SCAN run on HfTaCN (Pmma) finished: volume = 11.3 Å³ per atom
PET-OMAD-S (machine-learned potential) run on Ir2Ru (Immm) finished: volume = 13.8 Å³ per atom
PET-OMat-S (machine-learned potential) run on PdInSn (Ima2) finished: volume = 21.4 Å³ per atom
r2SCAN+rVV10 run on Pb2Sc2STe4 (R3m) finished: volume = 30.9 Å³ per atom
MACE-MPA-0 (machine-learned potential) run on In5GaP4Sb2 (C222), -0.5% [010] uniaxial strain finished: volume = 28.5 Å³ per atom
LDA run on silicon diselenide (SiSe2) (Ibam), under an applied pressure of 2 GPa (remark: doubtful: it relaxed to a cell whose proportions differ from the given one's by over 8%) finished: volume = 23.8 Å³ per atom [lab value: SiSe2 (Ibam) at ambient pressure: volume = 28.25 Å³/atom (diffraction)]
HSE06 run on Y3Sc2Al2N7 (I4/mmm) finished: volume = 12.2 Å³ per atom
PBEsol run on YSH (P63/mmc), -1% biaxial strain in the (11-20) plane finished: volume = 14.4 Å³ per atom
r2SCAN run on dipotassium diselenide (KSe) (P63/mmc) finished: volume = 34.1 Å³ per atom
r2SCAN+rVV10 run on nickel digermanide (NiGe2) (Pnnm) finished: volume = 15.2 Å³ per atom
LDA run on delafossite copper gallium oxide, +1.6% [0001] uniaxial strain finished: volume = 10.6 Å³ per atom [lab value: unstrained CuGaO2 (R-3m): volume = 11.32 Å³/atom (diffraction)]
PBEsol+U run on ZnCdO2 (P4/mmm), +2.4% [001] uniaxial strain finished: volume = 11.4 Å³ per atom
rMS-RPBEl run on YAgSSe (Cmm2) finished: volume = 23.6 Å³ per atom
HSE06 run on Sc3CoAl3Ge2 (P-62m), (10-10)-plane biaxial strain: +0.5% finished: volume = 16.9 Å³ per atom
BEEF-vdW run on barium carbonate (BaCO3) (Imm2) finished: volume = 16.8 Å³ per atom [lab value: BaCO3 (Pnma): volume = 15.19 Å³/atom (diffraction)]
r2SCAN run on Rb2YScSe4 (P2/m), -1.2% [001] uniaxial strain finished: volume = 29.0 Å³ per atom